KSrScSi2O7 (P21/c): calculated and measured properties

Volume
- calculated, r2SCAN meta-GGA: 13.11 Å³/atom
- lab: 13.09 Å³/atom (diffraction)